Calculated properties

Ba3HfZr2As6 in C2/m by GGA-PBEsol (remark: without LO-TO splitting) → ω_max(Γ) 196 cm⁻¹
orthorhombic Co6FePt in Cmmm by PET-OMat-S (machine-learned potential) (remark: without LO-TO splitting) → ω_max(Γ) 259 cm⁻¹
trigonal Ce2ClNO in P3m1 by GGA-PBEsol (remark: without LO-TO splitting) → ω_max(Γ) 429 cm⁻¹
triclinic C9H5F3MoO3 in P1, P = 8 GPa by PET-OMat-S+D3(BJ) (machine-learned potential) (remark: without LO-TO splitting) → ω_max(Γ) 3290 cm⁻¹ [experiment: C9H5F3MoO3 (P1) at ambient pressure: highest zone-centre phonon = 3126 cm⁻¹ (ATR infrared spectroscopy)]
tetragonal CaCoGe2Ni in I-4m2 by GGA-PBEsol (remark: without LO-TO splitting) → ω_max(Γ) 279 cm⁻¹
ZrSi5N8 in F-43m, on the lattice of GeSi5N8 by GGA-PBEsol (remark: without LO-TO splitting) → ω_max(Γ) 1140 cm⁻¹
tetragonal ReRu2Sb in I4/mmm by r²SCAN (remark: without LO-TO splitting) → ω_max(Γ) 244 cm⁻¹
orthorhombic Cu2In3Sn in Cmmm by GGA-PBEsol (remark: without LO-TO splitting) → ω_max(Γ) 154 cm⁻¹
orthorhombic In2Ir2Nb3PdZn in Amm2 by MACE-MPA-0 (machine-learned potential) (remark: without LO-TO splitting) → ω_max(Γ) 212 cm⁻¹
cubic CsH3Sr in Pm-3m, uniaxial [001] strain of +2%, laterally clamped by r²SCAN (remark: without LO-TO splitting) → ω_max(Γ) 1044 cm⁻¹
orthorhombic Cd3Ti5 in Cmmm by PET-MAD-S 1.6 (machine-learned potential) (remark: without LO-TO splitting) → ω_max(Γ) 239 cm⁻¹
tetragonal LiPdSr2 in P4/mmm by vdW-DF2 (remark: without LO-TO splitting) → ω_max(Γ) 220 cm⁻¹